DFT results

SrGeF in R3̄m (+2.25% shear, axes [11̄00] and [112̄0]) was studied in PBEsol+D3, where its hole effective mass (harmonic mean over directions) equals 0.950 m0, its strain energy per atom equals 1.155 meV/atom and its shear stress component equals 0.799 GPa.

Co3GeSi in Cmcm (spins ferromagnetic) was studied in PBEsol, where its unit-cell parameter a equals 2.790 Å, its b lattice parameter equals 11.60 Å, its c-axis lattice parameter equals 7.188 Å, its theoretical density equals 7.924 g/cm^3 and its mean nearest-neighbor separation equals 2.289 Å.

WMo₂Ni₂ in I4mm was studied in PET-OMat-S (machine-learned potential), where its lowest zone-center optical phonon frequency (negative if imaginary) equals 108.4 cm⁻¹.

MoCo₃Pt₄ in I4/mmm was studied in WC, where its net magnetic moment μ equals 0.69 μ_B/atom.

Within mBEEF, Mn4NiC2As in P-6m2 (+1.6% biaxial strain in the (11-20) plane, other dimensions held) is found to have a calculated band gap of 0.00 eV.

TaRu₃ in Pm3̄m (in the VRu₃ lattice) was studied in r2SCAN, where its average DOS within approximately ±0.2 eV of the Fermi level equals 0.931 states/eV per atom, its mean carrier speed at the Fermi energy equals 5.671 10⁵ m/s, its Hill shear modulus equals 175.9 GPa, its VRH Young's modulus equals 462.3 GPa, its elastic stiffness coefficient c11 equals 559.5 GPa and its elastic stiffness coefficient c12 equals 341.0 GPa.

Ca₂LaYAl₄Si₄ in C2/m was studied in PBEsol, where its calculated band gap equals 0.00 eV.

Measurements on BaCrF6 (R-3m) find a volume of 13.83 Å³/atom (diffraction). Within r2SCAN, BaCrF6 in Fm-3m is found to have an atomic volume of 21.5 Å3/atom.

Hg₂Mn₂STe₃ in Pmmm was studied in PBEsol, where its net magnetic moment μ equals 1.18 μ_B/atom.

Within PBEsol, Sr2LiAgIn4Pb2 in Amm2 is found to have an average DOS within approximately ±0.2 eV of the Fermi level of 0.212 states/eV per atom.

Within SevenNet-l3i5 (machine-learned potential), BaLaTi₂S₅ in P4/mmm is found to have a Hill shear modulus of 28.37 GPa, a VRH Young's modulus of 74.20 GPa, an elastic stiffness coefficient c11 of 154.5 GPa, an elastic stiffness coefficient c12 of 78.18 GPa, an elastic stiffness coefficient c13 of 29.19 GPa and an elastic stiffness coefficient c33 of 68.75 GPa.

Within PBEsol, Mo₂Au in I4/mmm is found to have an average DOS within approximately ±0.2 eV of the Fermi level of 0.749 states/eV per atom and a mean carrier speed at the Fermi energy of 5.310 10⁵ m/s.

Mg2TeSe5 in C2/c was studied in HSE06 (remark: doubtful: it includes the strain energy of another functional's geometry), where its heat of formation equals -0.54 eV/atom.

Within PBEsol+DMFT, Mn₃Pt₅ in P2/m (biaxially strained by -1% in the (001) plane) is found to have a largest local d moment surviving at long times in the paramagnet of 3.785 Bohr magnetons and a largest instantaneous d-shell moment m_inst of 3.914 Bohr magnetons.

Within SevenNet-l3i5 (machine-learned potential), YCuF₆ in R3̄ is found to have an incompressibility of 11 GPa.

Within LDA, Sn₂STe in Amm2 is found to have an atomic volume of 26.0 Å3/atom.